## orthorhombic CsPbSnF5 (Fmmm, no. 69)
HSE06@PBE results
theoretical smallest direct gap: 4.361 eV

## γ-gallium selenide
PBEsol0 results
theoretical smallest direct gap: 2.060 eV
lab value: band gap 2.0 eV

## tetragonal Pb4SnS3Te2 (I4mm, no. 107)
LDA results
theoretical smallest direct gap: 0.169 eV

## monoclinic Cu2Al2S3Se (C2, no. 5)
PBEsol results
theoretical smallest direct gap: 1.472 eV

## rhombohedral MgZnO2 (R-3m, no. 166), (0001) in-plane biaxial strain of +2%
rSCAN results
theoretical smallest direct gap: 3.517 eV
lab value: MgZnO2 (alloy, P63mc): band gap 4.5 eV (film)

## tetragonal SrYGaO4 (I4mm, no. 107)
HSE06@PBE results
theoretical smallest direct gap: 5.700 eV

## orthorhombic hafnium oxide (Pca21, no. 29)
PBEsol results
theoretical smallest direct gap: 4.557 eV
lab value: HfO2 (monoclinic, P21/c): smallest direct gap 5.61 eV (powder, 300 K, diffuse reflectance)

## trigonal LaScAl2O6 (P-3m1, no. 164), in the LaYAl2O6 lattice
PBEsol results
theoretical smallest direct gap: 3.470 eV

## rhombohedral zinc germanium nitride (R-3m, no. 166), under biaxial strain of +1.5% in the (10-10) plane, other dimensions fixed
r2SCAN results
theoretical smallest direct gap: 1.364 eV
lab value: unstrained ZnGeN2 (orthorhombic, Pna21): band gap 3.3 eV (direct)

## monoclinic WSTe (Pm, no. 6), (001) in-plane biaxial strain of +1%
LDA results
theoretical smallest direct gap: 0.600 eV

## ZrTiSn2S8, sheet
HSEsol results
theoretical smallest direct gap: 1.783 eV

## monoclinic AgCu5I6 (Pm, no. 6), ε = +1.5% along [010], all other strain components zero
HSE06+D3(BJ) results
theoretical smallest direct gap: 2.474 eV